Computed values

| Formula | Symmetry | Case | Method | Remark | Result | expt. |
|---|---|---|---|---|---|---|
| Al1 Mg1 Si1 | Pnma | (001) facet | GGA-PBEsol | - | surface energy σ 0.83 J/m^2 | - |
| Ta6MoFe | Pm-3 | - | r²SCAN | - | bulk modulus 204 GPa | - |
| Fe1 Se5 V2 | Cmcm | - | rev-vdW-DF2 | - | theoretical energy gap 0.00 eV | - |
| Cu2 La1 Mg1 | P6₃/mmc | - | r²SCAN | - | bulk modulus 58 GPa | - |
| Ge15TaTe8Se8 | P1 | (10-1) surface | r²SCAN | - | surface energy σ 0.17 J/m^2 | - |
| Pt2 Sr3 Zn1 | Pnma | - | r²SCAN | - | volume per atom 27.9 Å3/atom | - |
| strontium monoaluminate (SrAl₂O₄) | P2₁ | - | r²SCAN | - | optical dielectric constant calculated with r2SCAN 2.75 | - |
| Ga4 Sb2 Sn1 Te1 | I-42m | interstitial chlorine | the study of a defect (r2SCAN+rVV10, against HSE06's band edges) | - | defect formation energy E_f (EF at midgap, most favorable chemical potentials) 1.95 eV; formation energy of the interstitial with the Fermi level at midgap, referenced to the pure element 0.05 eV | - |
| B1 N26 Y27 | Fm-3m | nonmagnetic calculation | r2SCANh | - | theoretical density 5.78 g/cm^3 | - |
| Cu2SiSeS2 | Imm2 | (011) surface | r²SCAN | may be polar | surface energy σ 0.42 J/m^2 | - |
| Ba1 O3 Zn2 | Cmc2₁ | - | r2SCAN+rVV10 | - | theoretical density 5.93 g/cm^3; E_compound − E_competing phases 6 meV atom⁻¹; atomisation energy per atom 4.42 eV per atom | - |
| Hg3 Se4 Tl2 | C2/c | - | r2SCAN+rVV10 | - | volume per atom 27.9 Å3/atom | volume = 27.26 Å³/atom (293 K, diffraction) |
| N4 Ta1 Ti4 | I4/m | (001) facet | r²SCAN | on (001), O next to Ta, H to N | energy of dissociatively adsorbed H₂O with adjacent fragments, using the r²SCAN functional -0.53 eV | - |
| Ho1 Sc1 Te1 | P4/nmm | - | r2SCAN+rVV10 | 4f levels left out | theoretical energy gap 0.00 eV | - |
| zinc-blende cadmium(II) telluride | - | (110) facet | r²SCAN | on (110), C next to Cd, H to Te | energy of dissociatively adsorbed CH₄ with adjacent fragments, using the r²SCAN functional 1.89 eV | - |
| Y3InO6 | Ia-3 | - | derived from a search for surface states (r2SCAN) | - | surface band gap as a percentage of the bulk gap at the semi-local level 86 % | - |
| ullmannite-type BiIrSe | - | - | r²SCAN | - | volume per atom 21.3 Å3/atom | - |
| C3 V2 Zr2 | Pm | - | r²SCAN | - | magnetization M 0.00 μB per atom | - |
| Ba2Sn3S8 | C2/m | - | r²SCAN | - | optical dielectric constant calculated with r2SCAN 5.63 | - |
| Cr1 Cu16 Mg7 Sn8 Te32 | I222 | - | HSE | - | theoretical energy gap 0.64 eV | - |
| Hg1 Mg1 P4 Si2 | I-4 | - | r2SCAN+rVV10 | - | magnetization M 0.00 μB per atom | - |
| CNSOF5 | Pnma | (001) surface | r2SCAN+rVV10 | - | E_vac − E_VBM 8.21 eV | - |
| Cu1 Ge1 Mn6 N2 | P4/mmm | - | r²SCAN | - | theoretical density 6.56 g/cm^3; E_compound − E_competing phases 27 meV atom⁻¹; atomisation energy per atom 4.02 eV per atom; density of states at the Fermi energy 0.51 per eV per atom | - |
| Au3 Bi4 Nd3 | I-43d | (411) facet | r2SCAN+rVV10 | may be polar | surface energy σ 1.12 J/m^2 | - |
| Ag2 Hg1 Sn1 Te4 | I-42m | face: (0 0 1) | a learned potential, on slabs that it relaxed and DFT didn't | - | average surface energy of the equilibrium crystal shape from slabs relaxed with a machine-learned potential rather than DFT 0.37 J/m^2; percentage area of the dominant form in the equilibrium habit, from slabs optimised with a machine-learned interatomic potential and not DFT 38 %; equilibrium crystal shape (ECS) flatness (slabs relaxed by ML potential, not DFT) 1.19; elongation of the equilibrium crystal shape from slabs relaxed with a machine-learned potential rather than DFT 1; sphericity of the equilibrium crystal shape from slabs relaxed with a machine-learning potential rather than DFT 0.93; relative area of the {001} form in the equilibrium morphology (slabs optimised with a machine-learning force field, not by DFT) 26.6 % | - |
| Ga7 Ni1 O28 Si8 | P1 | (010) facet | r²SCAN | - | surface energy σ 1.25 J/m^2 | - |
| Cu3 Fe2 Mg1 O8 | R-3m | - | r2SCAN+U | - | volume per atom 10.2 Å3/atom | - |
| CaGe4O9 | C2 | - | HSE | - | theoretical energy gap 5.18 eV | - |
| Pt3 Se4 | R-3m | - | r2SCAN+rVV10 | - | bulk modulus 68 GPa | - |
| Nb1 O5 Ti2 | C2/m | - | r²SCAN | - | enthalpy of formation -3.00 eV per atom | - |
| Pd2 Sb1 Te1 | P-6m2 | - | r²SCAN | - | theoretical density 9.03 g/cm^3; E_compound − E_competing phases 7 meV atom⁻¹; atomisation energy per atom 3.65 eV per atom; density of states at the Fermi energy 0.49 per eV per atom | - |
| ThAg2 | P6/mmm | - | r²SCAN | - | theoretical density 10.83 g/cm^3; E_compound − E_competing phases -40 meV atom⁻¹; atomisation energy per atom 4.05 eV per atom; density of states at the Fermi energy 0.46 per eV per atom | - |